DFT results

Formula  Symmetry  Case  Theory  Remark  Result  lab value
AgCdICl₂  Cm  -  DFT (r2SCAN)  doubtful: the cell and its end members may not have kept one structure  excess enthalpy over a mechanical mixture of C2/m AgCdCl₃ and C2/m AgCdI₃ 8.116 meV atom⁻¹  -
Ti4Ru3Cu  Pmmm  on the lattice of Ti4Co3Cu  PET-OMat-S (machine-learned potential)  without LO-TO splitting  top zone-centre optical mode 330 cm-1  -
Co2NiSn2  R3m  -  PET-OMat-S (machine-learned potential)  -  elastic stiffness constant C44 28.21 GPa; isotropic Poisson ratio (VRH) 0.414; longitudinal sound velocity vl (polycrystalline) 4.110 km s⁻¹; shear sound speed (polycrystalline) 1.575 km s⁻¹; θD from elastic constants 216.4 K  -
Sc₂Zr₂Cu  I4/mmm  in the Sc₂Zr₂Ag lattice  rev-vdW-DF2  -  average DOS within approximately ±0.2 eV of the Fermi level 1.387 states/eV per atom  -
Y₂SSeH₂  P-3m1  -  DFT (PBEsol)  -  lowest optical phonon frequency at Γ (imaginary shown as negative) 129.8 cm-1; average high-frequency dielectric constant 8.509; directionally averaged long-wavelength refractive index 2.917; birefringence (ne − no) -0.107  -
hexagonal diamond silicon  P6₃/mmc  [0001] axis strained uniaxially by -0.5%  HSE12  -  calculated bandgap energy 1.20 eV  unstrained Si (4-layer polytype, P63/mmc): band gap = 1.2 eV (optical transmission)
Hf2RuRh  P4/mmm  -  PET-OMat-S (machine-learned potential)  -  GH 54.51 GPa; E_VRH 148.8 GPa; elastic stiffness constant C11 234.1 GPa; elastic stiffness constant C12 167.8 GPa; elastic stiffness constant C13 146.7 GPa; elastic stiffness constant C33 259.1 GPa  -
Li2HgTe2  I4/mmm  -  GW (G₀W₀@PBEsol)  -  calculated minimum vertical band gap 1.408 eV; median of the energy distribution of optical transitions 5.257 eV  -
LaYTl₂Te₄  P2/m  -  DFT (PBEsol)  -  E_f -1.05 eV atom⁻¹  -
NaTaN₂  I-42d  -  vdW-DF-C09  -  E_f -1.20 eV atom⁻¹  -
PtSiS₃  C2/m  -  rVV10  -  bulk elastic modulus 32 GPa  -
CaLa₂Se₄  Fd-3m  -  MN15  -  calculated minimum vertical band gap 4.264 eV  -
ZrAuZn₄  P6/mmm  -  hybrid DFT (HSE06)  -  average DOS within approximately ±0.2 eV of the Fermi level 0.359 states/eV per atom  -
ZrSc₂Fe₃Pt₆  C2/m  -  SCAN+rVV10  -  net magnetic moment μ 0.65 μB per atom  -
GaAlTe2  P-6m2  -  HSE06+D3  -  calculated minimum vertical band gap 1.847 eV  -
VCrB  Ima2  -  DFT (LDA)  -  average DOS within approximately ±0.4 eV of the Fermi level 0.649 states/eV per atom  -
AuRh₃  P-6m2  -  HSE03  -  calculated bandgap energy 0.00 eV  -
MgZn₃TeSe₃  Pm  -  hybrid DFT (HSE06)  without LO-TO splitting  top zone-centre optical mode 300 cm-1  -
HfScAu₈Zn₂  P-1  external pressure of 1.5 GPa  DFT (PBEsol)  -  atomic volume 16.8 Å3/atom  -
CoBiS  Pmn2₁  -  WC  -  average DOS within approximately ±0.2 eV of the Fermi level 0.398 states/eV per atom  -
Ca₂AuCu  Amm2  -  DFT (r2SCAN)  -  λe-ph 0.248; electron mean free path at 300 K 13.13 nm  -
Pb5S2Se3  R3m  -  DFT (LDA)  -  E_f -0.31 eV atom⁻¹  -
Mn₃ZnS₂Te₂  Pm  [001], [010] shear strain component = +3.6%  DFT (PBEsol)  -  highest phonon frequency at q = 0 for the cell used in the calculation 337.8 cm-1; largest on-site spin moment 4.010 Bohr magnetons; strain energy 0.632 meV atom⁻¹; shear component of the stress tensor 0.254 GPa  -
CrNi₂Ag  P4/mmm  external pressure of 2.5 GPa  r2SCAN+SOC  -  average DOS within approximately ±0.2 eV of the Fermi level 0.836 states/eV per atom; mean Fermi speed 3.381 10⁵ m/s  -